Simulation summary

[DFT-PBE] ilmenite-type TiZnO3 in R-3 (remark: without LO-TO splitting): highest-frequency Γ mode without LO–TO splitting = 671 cm^-1
[SevenNet-l3i5 (machine-learned potential)] Cs2ClBr in Fm-3m (remark: without LO-TO splitting): highest-frequency Γ mode without LO–TO splitting = 86 cm^-1
[PET-OMat-S (machine-learned potential)] CdPbSeTe in R3m (remark: without LO-TO splitting): highest-frequency Γ mode without LO–TO splitting = 126 cm^-1
[PET-OMat-S (machine-learned potential)] KHgCO3F in P-6m2 (remark: without LO-TO splitting): highest-frequency Γ mode without LO–TO splitting = 1361 cm^-1
[DFT-PBEsol] Cd2C in Fm-3m (remark: without LO-TO splitting): highest-frequency Γ mode without LO–TO splitting = 166 cm^-1
[WC] ZrTaSi2 in R-3m, under biaxial strain of +2% in the (0001) plane (remark: without LO-TO splitting): highest-frequency Γ mode without LO–TO splitting = 368 cm^-1
[DFT-PBE] Pb2SSe in R-3m, under biaxial strain of +2% in the (11-20) plane (remark: without LO-TO splitting): highest-frequency Γ mode without LO–TO splitting = 178 cm^-1
[DFT-PBEsol] CdI2, atomically thin sheet (remark: without LO-TO splitting): highest-frequency Γ mode without LO–TO splitting = 146 cm^-1
[DFT-r2SCAN] Ru4CeP12 in Im-3, under 6 GPa (remark: without LO-TO splitting): highest-frequency Γ mode without LO–TO splitting = 442 cm^-1
[MACE-MPA-0 (machine-learned potential)] Sc4GeO8 in C2/m (remark: without LO-TO splitting): highest-frequency Γ mode without LO–TO splitting = 666 cm^-1
[PET-OMat-S (machine-learned potential)] Al3As2Sb in P3m1, under biaxial strain of +0.5% in the (10-10) plane (remark: without LO-TO splitting): highest-frequency Γ mode without LO–TO splitting = 351 cm^-1
[DFT-PBEsol] SnSi4C5 in P3m1 (remark: without LO-TO splitting): highest-frequency Γ mode without LO–TO splitting = 920 cm^-1
[DFT-PBEsol] GeSi7 in Pmm2, under 1 GPa (remark: without LO-TO splitting): highest-frequency Γ mode without LO–TO splitting = 507 cm^-1
[SevenNet-0 (machine-learned potential)] ZrO2 in Fm-3m, with the lattice vectors of CeO2 (remark: without LO-TO splitting): highest-frequency Γ mode without LO–TO splitting = 435 cm^-1 [measured: unstrained ZrO2 (monoclinic, P21/c): highest zone-centre phonon 757 cm⁻¹ (highest Raman-active mode, Raman spectroscopy)]
[SevenNet-l3i5 (machine-learned potential)] GeSnO4 in Cmmm, uniaxially strained by +3% along [010] (remark: without LO-TO splitting): highest-frequency Γ mode without LO–TO splitting = 720 cm^-1
[MACE-MPA-0 (machine-learned potential)] HfSi3C2Ge2 in Cm (remark: without LO-TO splitting): highest-frequency Γ mode without LO–TO splitting = 697 cm^-1
[DFT (LDA)] Ga2S3 in Imm2, under 6 GPa (remark: without LO-TO splitting): highest-frequency Γ mode without LO–TO splitting = 418 cm^-1 [measured: Ga2S3 (Cc) at ambient pressure: highest zone-centre phonon 411 cm⁻¹ (powder, infrared spectroscopy)]
[DFT-r2SCAN] B2 NiAl in Pm-3m (remark: without LO-TO splitting): highest-frequency Γ mode without LO–TO splitting = 310 cm^-1
[DFT-PBEsol] Al2Cu in I4/mmm (remark: without LO-TO splitting): highest-frequency Γ mode without LO–TO splitting = 277 cm^-1
[CHGNet 0.3.0 (machine-learned potential)] L12 Pd3Fe in Pm-3m (remark: without LO-TO splitting): highest-frequency Γ mode without LO–TO splitting = 167 cm^-1
[PET-OMat-S (machine-learned potential)] CrCo2Si in Fm-3m (remark: without LO-TO splitting): highest-frequency Γ mode without LO–TO splitting = 303 cm^-1
[DFT-PBEsol] wurtzite AlSb (remark: without LO-TO splitting): highest-frequency Γ mode without LO–TO splitting = 319 cm^-1 [measured: AlSb (F-43m): highest zone-centre phonon 319 cm⁻¹ (infrared reststrahlen reflectivity)]
[GFN1-xTB (tight binding)] InAl3P4 in P-43m, under biaxial strain of +1% in the (001) plane (remark: without LO-TO splitting): highest-frequency Γ mode without LO–TO splitting = 356 cm^-1
[SevenNet-l3i5 (machine-learned potential)] Sn2Si3Ge5 in R3m (remark: without LO-TO splitting): highest-frequency Γ mode without LO–TO splitting = 328 cm^-1
[GFN1-xTB (tight binding)] B2NAs in P-4m2, -1% biaxial strain in the (110) plane (remark: without LO-TO splitting): highest-frequency Γ mode without LO–TO splitting = 869 cm^-1
[DFT-r2SCAN] Au2ZnO4 in I41/amd (remark: without LO-TO splitting): highest-frequency Γ mode without LO–TO splitting = 708 cm^-1
[PW91] PbRbBr3 in Pm-3m, under 2 GPa (remark: without LO-TO splitting): highest-frequency Γ mode without LO–TO splitting = 136 cm^-1
[MACE-MPA-0 (machine-learned potential)] Ni2Co2Fe3 in Cm (remark: without LO-TO splitting): highest-frequency Γ mode without LO–TO splitting = 269 cm^-1
[DFT-PBEsol] BiNaRb2F6 in P4/mmm (remark: without LO-TO splitting): highest-frequency Γ mode without LO–TO splitting = 434 cm^-1
[MACE-MPA-0 (machine-learned potential)] ZrTiPb2O6 in P4/mmm (remark: without LO-TO splitting): highest-frequency Γ mode without LO–TO splitting = 716 cm^-1
[DFT-PBE] YTaO4 in I-4m2 (remark: without LO-TO splitting): highest-frequency Γ mode without LO–TO splitting = 688 cm^-1 [measured: YTaO4 (M fergusonite (monoclinic)): highest zone-centre phonon 825 cm⁻¹ (Raman-active modes only, Raman spectroscopy)]
[PET-OMat-S (machine-learned potential)] SiC7 in P-43m, +2.4% biaxial strain in (001), no Poisson relaxation (remark: without LO-TO splitting): highest-frequency Γ mode without LO–TO splitting = 1151 cm^-1